First-principles data

compound  symmetry  case  theory  remark  result  observed
InGaZnO4  R3m, No. 160  -1.2% equibiaxial strain in (0001)  PBEsol  -  computed band gap 1.16 eV  unstrained InGaZnO4 (R-3m): band gap = 3.5 eV (single crystal)
tetragonal PbTiO3  -  +1.5% [001] uniaxial strain  GLLB-SC  doubtful  mean electron mass 1.08 electron masses  -
SnSiO4  C2/m, No. 12  -  mBJ  -  mean electron mass 0.37 electron masses  -
Sn2GeC  P-4m2, No. 115  +1% equibiaxial strain in (001)  rSCAN  -  computed band gap 0.00 eV  -
NbVO5  Cm  -1.2% biaxial strain in the (001) plane  HSE06+D3(BJ)-ATM  -  computed band gap 3.35 eV  -
TiTaCN  R3m, No. 160  6 GPa  LDA  -  volume 9.9 Å³ per atom  -
NaLiSe2  P63/mmc  on the lattice of NaLiS2  r2SCAN  -  mean electron mass 0.48 electron masses  -
BiSbTe3  -  nanosheet, both in-plane lattice constants changed by +1.5%  r2SCAN+D4  doubtful  ionization potential 5.37 eV  -
Ba2ZrTiO6  P4/mmm, No. 123  -1% [110] uniaxial strain  PBEsol  -  lattice constant a 5.727 Å; lattice constant c 4.111 Å; density 6.277 g/cm³; mean distance to the nearest neighbour 2.168 Å; shortest distance from Ti to its first shell of neighbours 1.945 Å; longest distance from Ti to its first shell of neighbours 2.055 Å  -
tetragonal BaTiO3  -  +0.8% equibiaxial strain in (110)  r2SCAN  -  energy relative to the unstrained cell 1.165 meV/atom; mean in-plane stress, positive in tension 2.158 GPa  -
wurtzite GaSb  -  -  PET-OMat-S+D3(BJ) (machine-learned potential)  -  lowest optical phonon at the zone centre (negative if imaginary) 36.25 cm⁻¹  -
Ca6SnO8  Fm-3m  -  PBEsol  -  volume 14.3 Å³ per atom  -
alpha-GeTe  R3m  -2.4% biaxial strain in the (10-10) plane  r2SCAN  -  lowest optical phonon at the zone centre (negative if imaginary) 79.05 cm⁻¹  -
BiSbS3  -  nanosheet  PBEsol  -  computed smallest direct gap 1.197 eV  -
AlSbO4  P3221, No. 154  -  PBE  -  mean electron mass 0.49 electron masses  -
Hf3VN4  Imm2, No. 44  -  PET-OMat-S (machine-learned potential)  -  energy of formation -1.53 eV per atom  -
PbSi3C2Ge2  P3m1, No. 156  -  PET-OMAD-S (machine-learned potential)  doubtful: it includes the strain energy of another functional's geometry  energy of formation 0.23 eV per atom  -
B2 AuMg  Pm-3m  -  PBE  doubtful  mean Fermi velocity 12.98 10⁵ m/s  -
orthorhombic MoO3  -  sheared by +1.8% between the [010] and [100] axes  PBE0@PBE  -  computed smallest direct gap 4.950 eV  MoO3 (orthorhombic alpha-MoO3, Pnma): smallest direct gap = 3.2 eV (nanostructure, diffuse reflectance spectroscopy)
rock-salt TiN  Fm-3m  -  MS2  -  volume 9.5 Å³ per atom  volume = 9.51 Å³/atom (diffraction)
Mo2S3Se  P3m1, No. 156  +1% [1-100] uniaxial strain  MACE-MPA-0+D3(BJ) (machine-learned potential)  -  energy relative to the unstrained cell 1.420 meV/atom; uniaxial stress, positive in tension 2.484 GPa  -
Sn3CdO4  Cm, No. 8  -  rev-vdW-DF2  -  density 6.692 g/cm³; mean distance to the nearest neighbour 2.159 Å; lattice constant a 5.150 Å; lattice constant b 4.569 Å; lattice constant c 11.40 Å; β of the conventional cell 99.88 °  -
Sc5Al2N7  R-3m  +2% uniaxial strain along [0001], other dimensions held  PBE  -  hole mass (harmonic mean over directions) 0.420 m_e; energy relative to the unstrained cell 5.789 meV/atom; uniaxial stress, positive in tension 8.911 GPa  -
HfSiCSn  Pmm2, No. 25  lattice parameters set to GeSiCSn values  PBEsol  -  computed band gap 0.00 eV  -